Calculated properties

- NaPPb (P6₃mc): DFT-r2SCAN net moment 0.00 μB/atom
- lead chloride iodide (PbICl) (R-3m): r²SCAN+rVV10 density 5.73 g/cm³, energy above competing phases 38 meV/atom, cohesive energy 3.02 eV/atom
- GaHf₃ (P6₃/mmc): DFT-r2SCAN volume 19.9 Å³/atom
- Ba₂CdPd (Amm2): DFT-PBEsol logarithmic mean energy of the phonons that couple 5.8 meV, London penetration depth without defects 74 nm, coherence length without defects 2903 nm, product of λ and the phonons' mean square energy 22 meV²
- Li₃Se₄TiTl (R3m), temperature: 600, doping: 21: DFT-r2SCAN conductivity mass with 10²¹ electrons per cm³ at 600 K 2.73 mₑ, complexity factor with 10²¹ electrons per cm³ at 600 K 1.6, peak power factor with electrons at 600 K for 10 fs along the best axis 33.2 μW/(cm K²), conductivity mass with 10²¹ holes per cm³ at 600 K 3.39 mₑ, complexity factor with 10²¹ holes per cm³ at 600 K 1.9, peak power factor with holes at 600 K for 10 fs along the best axis 44.6 μW/(cm K²)
- magnesium indium selenide (MgIn₂Se₄) (Imma): r²SCAN+rVV10, averaged at 300 K mean hole mass 1.04 mₑ
- Na₂NiP₂ (Cmcm): r²SCAN, of the electrons alone, at long wavelengths birefringence 2.263, refractive index 3.833
- B₂Br₃H₆Sb (Cm): r²SCAN+rVV10 density 2.95 g/cm³, energy above competing phases 37 meV/atom, cohesive energy 3.04 eV/atom
- NaNb₃S₆ (P-31m), wavelength: 555, thickness: 200: DFT-r2SCAN least plasma energy over polarisations 0.22 eV, ratio of the second-greatest to the greatest of the three principal plasma energies 1, reflectance at 555 nm 24 %, plasmonic quality −ε1/ε2 at 555 nm 0.00, lightness L* 56, redness a* -3
- hafnium dodecaboride (HfB₁₂) (Fm-3m): DFT-PBEsol energy of formation -0.20 eV/atom
- Na2Ag2I (R-3m): r²SCAN+rVV10 width of the clear window above the lowest plasmon 0.38 eV, width of the hyperbolic range of photon energy 1.49 eV, chroma C* 23, lightness L* 78, redness a* -4, yellowness b* 23
- BaSb2O6 (P-31m): DFT-r2SCAN volume 15.8 Å³/atom; vs measured: volume 15.59 Å³/atom (294 K, diffraction)